First-principles data

With r2SCAN, we obtain for CuAu-type copper indium sulfide (+1.6% biaxial strain in the (001) plane, other dimensions held) a theoretical band gap of 0.24 eV. Experiment gives unstrained CuInS2 (I-42d) a band gap of 1.5 eV (optical absorption and thermoreflectance). With mBJ, we obtain for Cs2Ca2PAs (space group P4mm) a theoretical band gap of 2.50 eV. With r2SCAN+D3(BJ), we obtain for C$_{8}$H$_{6}$I$_{4}$ (space group P$\bar{1}$) a theoretical band gap of 2.65 eV. With HSE06, we obtain for Ag (space group Im-3m) (at 5 GPa) a theoretical band gap of 0.00 eV. When Ag (Fm-3m) at ambient pressure is measured, the band gap is 0 eV (a metal, no gap). With LDA, we obtain for chalcopyrite copper gallium telluride (-0.5% uniaxial strain along [110]) a theoretical band gap of 0.22 eV. Measurements on unstrained CuGaTe2 (chalcopyrite, I-42d) find a band gap of 1.23 eV. With rSCAN, we obtain for Ba3Sn5 (space group Cmcm) a theoretical band gap of 0.00 eV. With LDA+SOC, we obtain for SiGe4C3 (space group I-42m) a theoretical band gap of 0.35 eV. With HSE06+D3, we obtain for C$_{4}$H$_{5}$BrN$_{2}$O (space group P$\bar{1}$) a theoretical band gap of 5.19 eV.